formula, space group, case, functional, remark, result, lab value
bcc Ta, -, -, LAK, -, electronic density of states near the Fermi level (within about 0.2 eV) 1.245 states/eV per atom; average electron speed at the Fermi level 5.863 10⁵ m/s, -
rock salt YS, -, under uniaxial strain of -1% in the [110] direction, r2SCAN, -, "electronic density of states near the Fermi level (within about 0.2 eV) 0.441 states/eV per atom; average electron speed at the Fermi level 8.966 10⁵ m/s; intraband plasma frequency ωp (isotropic average) 6.905 eV; ⟨ρλ⟩ (orientational average) 9.926 10⁻¹⁶ Ω m²; strain energy 0.457 meV/atom; uniaxial stress (+ tensile, − compressive) -0.758 GPa", -
Ag2AuGe, No. 216, -, PBEsol+D3(BJ), -, electronic density of states near the Fermi level (within about 0.2 eV) 0.190 states/eV per atom; average electron speed at the Fermi level 10.62 10⁵ m/s, -
NiAs-type SnCu, P63/mmc, -, LDA, -, electronic density of states near the Fermi level (within about 0.2 eV) 0.320 states/eV per atom; average electron speed at the Fermi level 11.68 10⁵ m/s, -
anti-NiAs-type NbN, -, "biaxially strained by +2% in the (0001) plane, cell otherwise fixed", PBEsol, -, "electronic density of states near the Fermi level (within about 0.2 eV) 0.229 states/eV per atom; average electron speed at the Fermi level 4.630 10⁵ m/s; intraband plasma frequency ωp (isotropic average) 3.553 eV; ħω_p,ab 3.304 eV; c-axis Drude plasma frequency 4.004 eV; ⟨ρλ⟩ (orientational average) 19.59 10⁻¹⁶ Ω m²", "NbN (Fm-3m): plasma energy = 10.6 eV (film, ellipsometry), plasma energy = 8.89 eV (film, Drude-Lorentz fit to a published dielectric function)"
L12 Ni3Ge, Pm-3m, at 4 GPa, r2SCAN, doubtful, electronic density of states near the Fermi level (within about 0.2 eV) 0.476 states/eV per atom, -
HfTiSi, No. 216, -, LDA, -, electronic density of states near the Fermi level (within about 0.2 eV) 1.889 states/eV per atom; average electron speed at the Fermi level 1.999 10⁵ m/s; spin polarization P close to the Fermi level 8.24 %; largest local magnetic moment (spin contribution) 0.546 μB, -
fluorite-type LaH2, Fm-3m, -, r2SCAN, -, electronic density of states near the Fermi level (within about 0.2 eV) 0.303 states/eV per atom; average electron speed at the Fermi level 5.353 10⁵ m/s; intraband plasma frequency ωp (isotropic average) 3.978 eV; ⟨ρλ⟩ (orientational average) 17.32 10⁻¹⁶ Ω m², "LaH2 (Fm-3m): plasma energy = 3.88 eV (film, ellipsometry)"
TiNbC2, No. 123, -, r2SCAN, -, electronic density of states near the Fermi level (within about 0.2 eV) 0.305 states/eV per atom; average electron speed at the Fermi level 6.745 10⁵ m/s, -
CsCl-type LuHg, Pm-3m, -, SCAN, -, electronic density of states near the Fermi level (within about 0.2 eV) 0.473 states/eV per atom; average electron speed at the Fermi level 7.359 10⁵ m/s, -
CuAl2, P-3m1, -, RPBE, -, electronic density of states near the Fermi level (within about 0.2 eV) 0.275 states/eV per atom, -
V, Im-3m, at 8 GPa, PBEsol, -, electronic density of states near the Fermi level (within about 0.2 eV) 1.638 states/eV per atom; average electron speed at the Fermi level 4.279 10⁵ m/s; intraband plasma frequency ωp (isotropic average) 8.779 eV; ⟨ρλ⟩ (orientational average) 3.245 10⁻¹⁶ Ω m², V (Im-3m) at ambient pressure: plasma energy = 5.2 eV
NbTa3, No. 123, -, LDA, -, electronic density of states near the Fermi level (within about 0.2 eV) 1.368 states/eV per atom; average electron speed at the Fermi level 5.321 10⁵ m/s, -
TiZrC2, No. 141, lattice fixed to that of HfZrC2, r2SCAN, -, electronic density of states near the Fermi level (within about 0.2 eV) 0.136 states/eV per atom, -
B2 TiRu, No. 221, -, PBE, -, electronic density of states near the Fermi level (within about 0.2 eV) 0.271 states/eV per atom; average electron speed at the Fermi level 6.278 10⁵ m/s, -
TiO, No. 187, -, r2SCAN+rVV10, doubtful, electronic density of states near the Fermi level (within about 0.2 eV) 0.023 states/eV per atom, -